Calculated properties

1. Mg2SnSiP4 (I-4): HSE calculated direct gap Eg^dir 2.34 eV, calculated E_gap with SO coupling 2.33 eV
2. HfZr3O8 (P-1): HSE calculated direct gap Eg^dir 5.35 eV
3. YWN3 (Pna21): HSEsol calculated direct gap Eg^dir 2.16 eV, mass density 8.94 g/cm^3, decomposition energy ΔEd (compound minus competing phases) 11 meV/atom
4. divanadium pentoxide (V2O5) (Pnma): HSE calculated direct gap Eg^dir 3.39 eV, mass density 2.82 g/cm^3, decomposition energy ΔEd (compound minus competing phases) 9 meV/atom; vs experiment: V2O5 (Pmmn): smallest direct gap 2.3 eV (powder, diffuse reflectance), density 3.36 g/cm³ (293 K)
5. ScInS2 (C2/c): HSE calculated direct gap Eg^dir 1.69 eV, calculated E_gap with SO coupling 1.47 eV
6. CaLa2Te4 (R-3m): HSE calculated direct gap Eg^dir 2.34 eV, calculated E_gap with SO coupling 1.67 eV
7. rubidium orthosilicate (Rb4SiO4) (I-4): r2SCANh calculated direct gap Eg^dir 3.73 eV, calculated E_gap with SO coupling 3.59 eV, mass density 3.87 g/cm^3, decomposition energy ΔEd (compound minus competing phases) 61 meV/atom
8. Cs2NiW3O12 (R32): HSE calculated direct gap Eg^dir 2.41 eV
9. Sr2CrWO6 (I4/mmm): r2SCAN+U calculated direct gap Eg^dir 0.87 eV
10. KAlTeSe (Fmmm): r2SCAN+rVV10 calculated direct gap Eg^dir 2.99 eV
11. Hf3TiO8 (P-1): HSE calculated direct gap Eg^dir 4.66 eV, calculated E_gap with SO coupling 4.59 eV
12. Li2Mg3SnP4 (P-42m): HSE calculated direct gap Eg^dir 1.85 eV, calculated E_gap with SO coupling 1.66 eV